Calculated properties

compound & space group & system & method & result & experiment \\
\hline
Cd$_3$SCl$_4$ & P$\bar{3}$m1, trigonal & - & PBE+D3 & formation energy from the elements -1.05 eV per atom & - \\
BiMg$_2$InO$_6$ & R3, rhombohedral & - & DFT-r2SCAN & maximum eigenvalue of the hole effective-mass tensor 3.67 mₑ; valence-band DOS effective mass 13.62 mₑ; separation ΔE between the top valence band and the next lower band at the hole band edge 0.20 eV; minimum VB1–VB2 splitting over states near the VBM 0.00 eV & - \\
NaNb2O4Br3 & Cmm2 & - & r²SCAN+rVV10 & formation energy ΔE$_{cp}$ relative to the most competing phases 44 meV/atom & - \\
Li$_3$BeTeCl$_3$ & R3m, rhombohedral & wavelength: 1064 & at 1064 nm, r²SCAN carried to HSE06's gap by Miller's rule & max. d$_{eff}$ (phase-matched, λ = 1064 nm) 0.42 pm/V; phase-matched figure of merit d_eff²/n³ at 1064 nm 0.028 pm²/V²; Kurtz–Perry effective NLO coefficient d$_{KP}$ at a fundamental wavelength of 1064 nm 3.99 pm/V; largest nonlinear optical coefficient d at 1064 nm with all waves polarised in the same direction 5.13 pm/V & - \\
GeNb$_2$Te$_4$ & P2$_1$/c, monoclinic & - & DFT-HSE06 & calculated band gap E$_g$ 0.20 eV & - \\
high-temperature monoclinic BiPO$_4$ & - & - & r²SCAN+rVV10 & atomic volume 13.3 A^3/atom & volume = 13.44 Å³/atom (diffraction) \\
La4Th & R-3m & - & anisotropic Eliashberg theory in PBEsol & superconducting transition temperature from anisotropic Eliashberg theory 11.1 K & - \\
TiNi$_2$Si$_2$ & I4/mmm, tetragonal & - & DFT-r2SCAN & spin polarization P of the electric current (P < 0 for minority spin) -1 %; min. plasma freq. over all directions 3.86 eV; free-carrier plasma frequency along the direction where it is highest 5.55 eV; resistivity–MFP product 10.1 10⁻¹⁶ Ω m²; product of bulk resistivity and mean free path along the most favourable axis 7.0 10⁻¹⁶ Ω m²; ρ$_{0λ}$ along the worst transport axis 12.9 10⁻¹⁶ Ω m² & - \\
Cd$_3$(BO$_3$)As & P6$_3$/mmc, hexagonal & - & DFT-r2SCAN & mass per unit volume 6.46 g cm⁻³; formation energy ΔE$_{cp}$ relative to the most competing phases 121 meV/atom; cohesive energy of the solid 3.86 eV per atom; DOS at E$_F$ 0.02 per eV per atom & - \\
BaSr$_2$Cu$_6$Al$_3$ & P$\bar{3}$m1, trigonal & - & DFT-r2SCAN & mass per unit volume 4.93 g cm⁻³; formation energy ΔE$_{cp}$ relative to the most competing phases -5 meV/atom; cohesive energy of the solid 3.57 eV per atom; DOS at E$_F$ 0.45 per eV per atom & - \\
YZn2Al & Fm-3m & - & DFT-r2SCAN & calculated band gap E$_g$ 0.00 eV & - \\
ScAl2B4 & Immm & - & anisotropic Eliashberg theory in r²SCAN & T$_c$ (anisotropic Eliashberg, r2SCAN) 0.0 K & - \\
SrMg$_2$N$_2$ & P$\bar{3}$m1, trigonal & - & DFT-HSE06 & calculated band gap E$_g$ 2.91 eV & - \\
Cs2TlSbI6 & Fm-3m & - & DFT-HSE06 & calculated band gap E$_g$ 1.38 eV & - \\
Cs$_2$Pt & P6$_3$/mmc, hexagonal & - & r²SCAN+rVV10 & mass per unit volume 7.08 g cm⁻³; formation energy ΔE$_{cp}$ relative to the most competing phases 26 meV/atom; cohesive energy of the solid 2.65 eV per atom & - \\
Ba$_3$SnN & P6$_3$/mmc, hexagonal & - & r²SCAN, from the Fermi surface & ⟨ħω_p⟩ 2.07 eV & - \\
LiSrP & P6$_3$/mmc, hexagonal & - & r²SCAN+rVV10 & mass per unit volume 3.16 g cm⁻³; formation energy ΔE$_{cp}$ relative to the most competing phases -72 meV/atom; cohesive energy of the solid 3.53 eV per atom & - \\
Na3LiTi2O6 & C2/c & - & DFT-HSE06 & static dielectric constant 27.4 & - \\
PbBi2S4 & Pnma & - & r²SCAN, of the electrons alone, at long wavelengths & refr. index 3.497; n$_{max}$ − n$_{min}$ 0.410 & - \\
PrPd2H2 & P6/mmm & - & DFT-r2SCAN & atomic volume 13.7 A^3/atom & - \\
ordered Zr$_{0.5}$Ti$_{0.5}$O$_2$ & I4$_1$/amd, tetragonal & - & DFT-r2SCAN & atomic volume 12.3 A^3/atom & - \\
Cs$_2$RbAg$_3$Sb$_2$ & R$\bar{3}$m, rhombohedral & - & DFT-r2SCAN & mass per unit volume 5.15 g cm⁻³; formation energy ΔE$_{cp}$ relative to the most competing phases 30 meV/atom; cohesive energy of the solid 2.38 eV per atom & - \\
Ag$_2$Sn & Cmcm, orthorhombic & - & DFT-r2SCAN & atomic volume 19.8 A^3/atom & - \\
tetragonal BiOBr & - & - & the Wannier-Mott model (on r²SCAN's masses and permittivity) & Wannier exciton Bohr radius a$_X$ 12.5 Å; excitonic binding energy E$_B$ from the Mott–Wannier model 0.093 eV & - \\
LiBaH3 & Pm-3m & - & the Bethe-Salpeter equation (on r²SCAN's bands) & E$_b$^BSE (lowest singlet exciton) 0.188 eV; energy offset ΔE of the lowest optically bright exciton from the lowest singlet state 0.000 meV; total oscillator strength per unit volume of the lowest-energy bright exciton 1.17 per nm³; lowest bright exciton oscillator strength for optimally polarised light 1.2 per nm³; exciton singlet–triplet splitting 25.2 meV & - \\
Pd$_6$Ga$_2$C & Fm$\bar{3}$m, cubic & - & DFT-PBEsol & formation energy from the elements -0.26 eV per atom & - \\
Tl2PtCl6 & Fm-3m & gap: HSE06, wavelength: 589, thickness: 500 & an independent-particle absorption spectrum (r²SCAN+rVV10, shifted to HSE06's gap) & calculated absorption onset offset E$_{onset}$ − E$_g$ 0.87 eV; polarization anisotropy of the absorption onset 0.00 eV; linear absorption coefficient at a wavelength of 589 nm 0.00 per μm; photovoltaic efficiency limit for an absorber thickness of 500 nm 3.6 % & - \\
Na2As2SeS3 & P1 & - & DFT-r2SCAN & mass per unit volume 3.12 g cm⁻³; cohesive energy of the solid 3.10 eV per atom & - \\
SrCu$_4$Sb$_2$ & R$\bar{3}$m, rhombohedral & element: Cu & r²SCAN, with a core hole & average Cu 2p3/2 binding energy (core-hole method) 933.17 eV; range of Cu 2p3/2 core-level binding energies across sites 0.13 eV & - \\
GaOCl & Pca2$_1$, orthorhombic & - & the Bethe-Salpeter equation (on r²SCAN's bands) & E$_b$^BSE (lowest singlet exciton) 0.740 eV; energy offset ΔE of the lowest optically bright exciton from the lowest singlet state 0.000 meV; total oscillator strength per unit volume of the lowest-energy bright exciton 0.31 per nm³; lowest bright exciton oscillator strength for optimally polarised light 0.9 per nm³ & - \\
LiBC$_2$ & Cmcm, orthorhombic & - & DFT-HSE06 & calculated minimum direct band gap 1.32 eV & - \\
Ra$_4$IrPt & R$\bar{3}$m, rhombohedral & - & DFT-r2SCAN & magnetic moment 0.00 μ_B/atom & - \\